PBEsol gives MnZnTe2 [#115] ((001) plane strained biaxially by +1.5%, remaining dimensions unchanged) a largest local magnetic moment (spin contribution) of 4.052 Bohr magnetons, a strain energy per atom of 3.548 meV/atom and an avg. in-plane stress (+ = tension) of 1.331 GPa.
PBE gives α-BiB3O6 [#5] (+1.5% (100) biaxial strain) (remark: doubtful) a hole effective mass (harmonic mean over directions) of 1.632 m0.
PBE predicts that NbP [P-6m2] has a D(E) averaged from about 0.2 eV below to about 0.2 eV above EF of 0.270 states/eV per atom, a Voigt–Reuss–Hill shear modulus of 113.0 GPa, a polycrystalline Young's modulus (Hill) of 281.7 GPa, an elastic tensor component C11 of 262.7 GPa, an elastic tensor component C12 of 110.2 GPa and an elastic tensor component C13 of 144.1 GPa.
PET-OMAD-S (machine-learned potential) gives NaYAsBr [#160] (at 2 gigapascals) a mean atomic volume of 25.0 Å³/atom.
rSCAN gives AlBi2FeO6 [R3] a largest local magnetic moment (spin contribution) of 4.087 Bohr magnetons.
TPSS gives Ru5Co [#187] a net spin moment of 0.19 μ_B/atom.
PBE gives CaCoNiP2 [I-4m2] (+3.6% uniaxial strain along [001]) a D(E) averaged from about 0.2 eV below to about 0.2 eV above EF of 0.686 states/eV per atom, a spin polarization ratio near the Fermi energy of -34.19 % and a largest local magnetic moment (spin contribution) of 0.679 Bohr magnetons.
PBE predicts that TiHfCN [R3m] (-1% uniaxial strain along [11-20]) has a lattice parameter c of 15.43 Å, a density of 9.533 g/cm3, an average nearest-neighbor distance of 2.198 Å, a minimum first-shell distance around Hf of 2.249 Å, a d_max from Hf to its first coordination shell of 2.262 Å and a strain averaged over the two transverse directions of 0.214 %.
LDA predicts that a sheet of GeCrTe3 (biaxial in-plane strain ε = +3.2%) has a largest local magnetic moment (spin contribution) of 2.810 Bohr magnetons.
PBE predicts that Ir2Cu3Al3 [#187] (at 8 gigapascals) has a change in cell volume of -4.593 %.
PBEsol predicts that CsCl-type NiAl (at 2 gigapascals) has a mean atomic volume of 11.6 Å³/atom. In the lab, NiAl (Pm-3m) at ambient pressure shows a volume of 11.96 Å³/atom (diffraction).
PBEsol predicts that WRuSi [#216] has an isotropic aggregate VP of 5.755 km s⁻¹, a speed of sound (shear waves, polycrystal) of 2.816 km s⁻¹ and an elastic Debye temperature θD of 373.4 K.
rev-vdW-DF2 gives PbZnTe2 [#31] a formation energy from the elements of -0.23 eV per atom.
LDA predicts that Y2Sc2InN5 [#160] (remark: doubtful: it includes the strain energy of another functional's geometry) has a formation energy from the elements of -1.93 eV per atom.
GFN1-xTB (tight binding) predicts that SnSi7 [#146] (at 4.5 gigapascals) has a mean atomic volume of 19.6 Å³/atom.
MACE-MPA-0 (machine-learned potential) predicts that Ni2FeSi [#225] (lattice parameters set to Ru2FeSi values) (remark: without LO-TO splitting) has an ω_max(Γ) of 193 cm^-1.
LDA (VWN) gives tausonite (SrTiO3) (ε_[110] = +1.2%, uniaxial) a calculated bandgap energy of 1.74 eV. When unstrained SrTiO3 (perovskite, Pm-3m) is measured, the band gap is 3.3 eV.
PBEsol gives LuH3O3 [P63] a softest optical mode frequency at q = 0 (negative if unstable) of 111.2 cm^-1, an average electronic part of the relative permittivity of 3.533, a n_avg (long-wavelength limit, mean over directions) of 1.880 and an optical birefringence (extraordinary minus ordinary) of 0.065.
MEAM (force field) gives CoMn [#164] a mean atomic volume of 11.6 Å³/atom.
PET-MAD-S 1.6 (machine-learned potential) gives Re2Cr [#164] (-2.4% (10-10) biaxial strain) a strain energy per atom of 25.93 meV/atom and an avg. in-plane stress (+ = tension) of -12.57 GPa.
PBEsol predicts that In3GaSe4 [#121] has a softest optical mode frequency at q = 0 (negative if unstable) of -26.87 cm^-1.
PBE gives In3V3N8 [#6] ((001) plane strained biaxially by +3.6%, remaining dimensions unchanged) a calculated lowest direct band-gap energy E_dir of 1.209 eV.
SevenNet-0 (machine-learned potential) gives CoRuGeSi [Pmn21] an incompressibility of 154 GPa.
PBE predicts that Mn2PAs [Pmn21] (-3% biaxial strain in the (001) plane) has a net spin moment of 0.70 μ_B/atom.
r2SCAN gives TaNi3Cu3Ga [#47] a calculated bandgap energy of 0.00 eV.
LAK gives GaGe2InTe5 [#156] (lattice parameters set to ScGe2InTe5 values) a D(E) averaged from about 0.2 eV below to about 0.2 eV above EF of 0.288 states/eV per atom.
HSE06@PBE gives Cs3RbCl4 [#65] (ε_[010] = +2%, uniaxial) a calculated bandgap energy of 6.15 eV.
PET-OMat-S (machine-learned potential) gives Hf2Zr4CB5 [#156] (uniaxial [0001] strain of -3%, laterally clamped) a strain energy per atom of 9.209 meV/atom and a uniaxial normal stress (compression negative) of -6.916 GPa.
PBE0 gives Y3Sc2In3N8 [#8] a calculated bandgap energy of 2.90 eV.
MACE-MPA-0 (machine-learned potential) predicts that ZrO2 [#137] (ε_[110] = +3%, uniaxial) has a strain energy per atom of 12.38 meV/atom and a uniaxial normal stress (compression negative) of 11.20 GPa.
PBEsol+D3(BJ)-ATM predicts that NbPtSSe3 [P3m1] (on the lattice of VPtSSe3) has a calculated bandgap energy of 0.00 eV.
HSE06@PBE gives HfZrS4 [#65] (at 4 gigapascals) a calculated lowest direct band-gap energy E_dir of 1.127 eV.